Computed values

Calculations on CrB2 (space group R-3m) (-2.4% biaxial strain in the (10-10) plane) with OFR2 yield a volume of 7.5 Å³ per atom. Experimentally, unstrained CrB2 (P6/mmm) has a volume of 7.82 Å³/atom (diffraction).
With GGA-PBEsol, we obtain for Ni2PdSn2 (space group P3m1, no. 156) a volume of 16.0 Å³ per atom.
Calculations on C7H5NO5 (space group P-1, no. 2) ((001) plane strained biaxially by -1.5%) with PET-OMat-S+D3(BJ) (machine-learned potential) yield a volume of 9.7 Å³ per atom. Experimentally, unstrained C7H5NO5 (P-1) has a volume of 9.91 Å³/atom (120 K, diffraction).
Calculations on Cd3STe2 (space group Imm2) (-2% biaxial strain in the (001) plane) with GGA-PBEsol yield a volume of 30.1 Å³ per atom.